Q: What does DFT-r2SCAN give for a chemically disordered alloy of Sr$_{x}$Y$_{1-x}$PtSn (x = 0.75) (space group #62)?
A: The atomic volume is 23.8 Å^3/atom.

Task: estimate the r2SCAN+rVV10 result for RbTaOCl4 (space group C2).
Answer: atomic volume 24.3 Å^3/atom

Task: estimate the DFT-r2SCAN result for a chemically disordered alloy of Si$_{2.611}$Te$_{0.389}$N$_{4}$ (space group #176) (remark: The cell didn't keep the structure that is given, since its atoms moved up to 1.3 Å from their sites, so its values are those of a distorted form).
Answer: atomic volume 11.0 Å^3/atom

Task: estimate the DFT-r2SCAN result for a chemically disordered alloy of Ta$_{1.25}$V$_{3.75}$Ge$_{3}$ (space group #140).
Answer: atomic volume 14.6 Å^3/atom

Task: estimate the DFT-r2SCAN result for BaSr5O6 (space group C2/m).
Answer: atomic volume 17.9 Å^3/atom

Task: estimate the r2SCAN+U result for a chemically disordered alloy of BaMo$_{0.5}$Sn$_{0.5}$(PO$_{4}$)$_{2}$ (space group #2).
Answer: atomic volume 14.2 Å^3/atom

Q: What does r2SCAN+rVV10 give for PbHg$_{2}$Cl$_{6}$ (space group #2)?
A: The atomic volume is 28.0 Å^3/atom.

Q: What does DFT-r2SCAN give for Bi$_{2}$Ge$_{3}$O$_{9}$ (space group #176)?
A: The atomic volume is 15.0 Å^3/atom.
As measured, Bi2Ge3O9 (P63/m) has a volume of 14.86 Å³/atom (diffraction).

Task: estimate the DFT-r2SCAN result for Ir$_{5}$ZnIn$_{2}$B$_{2}$ (space group #127).
Answer: atomic volume 13.5 Å^3/atom

Q: What does r2SCAN+rVV10 give for a random alloy of Cd0.75Ti0.25S (space group P63mc)?
A: The atomic volume is 24.6 Å^3/atom.

Q: What does DFT-r2SCAN give for a chemically disordered alloy of Sc$_{x}$Cr$_{1-x}$N (x = 0.75) (space group #225)?
A: The atomic volume is 10.7 Å^3/atom.

Task: estimate the r2SCAN+rVV10 result for MoS2 (space group P63/mmc).
Answer: atomic volume 19.7 Å^3/atom
When it is measured, the volume is 17.86 Å³/atom (diffraction).

Task: estimate the DFT-r2SCAN result for Au2(Se2O5)(SeO3)2 (space group C2/c).
Answer: atomic volume 15.3 Å^3/atom
Measurements on it find a volume of 14.73 Å³/atom (diffraction).

Task: estimate the DFT-r2SCAN result for a chemically disordered alloy of Ti$_{x}$Hf$_{1-x}$O$_{2}$ (x = 0.75) (space group #61).
Answer: atomic volume 11.3 Å^3/atom

Q: What does DFT-r2SCAN give for CuNbO$_{3}$ (space group #12)?
A: The atomic volume is 13.8 Å^3/atom.
In experiments on CuNbO3 (C2/m), the volume is 13.54 Å³/atom (diffraction).

Q: What does r2SCAN+rVV10 give for CaCoB (space group #129)?
A: The atomic volume is 16.9 Å^3/atom.

Q: What does DFT-r2SCAN give for a chemically disordered alloy of (V$_{x}$Nb$_{1-x}$)$_{2}$O$_{5}$ (x = 0.25) (space group #15)?
A: The atomic volume is 11.6 Å^3/atom.

Q: What does DFT-r2SCAN give for TaAs$_{2}$ (tantalum diarsenide) (space group #12)?
A: The atomic volume is 18.1 Å^3/atom.

Q: What does r2SCAN+U give for a chemically disordered alloy of Y$_{x}$Ca$_{1-x}$TiO$_{3}$ (x = 0.25) (space group #62)?
A: The atomic volume is 11.3 Å^3/atom.

Q: What does DFT-r2SCAN give for a chemically disordered alloy of Cu$_{2}$ZnSi$_{0.625}$Sn$_{0.375}$S$_{4}$ (space group #31)?
A: The atomic volume is 18.6 Å^3/atom.

Q: What does DFT-r2SCAN give for a random alloy of Ti2.5Sc2.5Si3 (space group P63/mcm)?
A: The atomic volume is 17.4 Å^3/atom.

Task: estimate the DFT-r2SCAN result for a random alloy of Ta0.5V0.5 (space group Im-3m).
Answer: atomic volume 15.8 Å^3/atom

Task: estimate the r2SCAN+U+rVV10 result for MnMoTeO$_{6}$ (space group #18).
Answer: atomic volume 13.3 Å^3/atom

Q: What does r2SCAN+rVV10 give for a chemically disordered alloy of As$_{2}$Te$_{2.667}$Se$_{0.333}$ (space group #12)?
A: The atomic volume is 28.8 Å^3/atom.

Task: estimate the r2SCAN+rVV10 result for ScGeTe$_{4}$ (space group #36).
Answer: atomic volume 29.7 Å^3/atom

Task: estimate the r2SCAN+rVV10 result for a chemically disordered alloy of AgIn$_{x}$Ga$_{1-x}$Se$_{2}$ (x = 0.125) (space group #122).
Answer: atomic volume 24.8 Å^3/atom

Q: What does r2SCAN+rVV10 give for PdSO$_{3}$ (palladium(II) sulfite) (space group #11)?
A: The atomic volume is 13.8 Å^3/atom.

Q: What does DFT-r2SCAN give for stannite-type Cu₂CoSiS₄?
A: The atomic volume is 17.6 Å^3/atom.
In experiments on it, the volume is 17.87 Å³/atom (diffraction).

Q: What does r2SCAN+U give for Fe(SeO3)F (space group P21/c)?
A: The atomic volume is 12.9 Å^3/atom.
Experiment gives it a volume of 12.81 Å³/atom (293 K, diffraction).

Q: What does DFT-r2SCAN give for a chemically disordered alloy of Au(Al$_{1-x}$Ga$_{x}$)$_{2}$ (x = 0.762) (space group #225)?
A: The atomic volume is 18.6 Å^3/atom.

Task: estimate the r2SCAN+rVV10 result for a chemically disordered alloy of Zr(Te$_{1-x}$S$_{x}$)$_{2}$ (x = 0.7595) (space group #164).
Answer: atomic volume 25.6 Å^3/atom

Q: What does DFT-r2SCAN give for a chemically disordered alloy of V$_{1.5}$Mo$_{1.5}$B$_{2}$ (space group #127)?
A: The atomic volume is 10.6 Å^3/atom.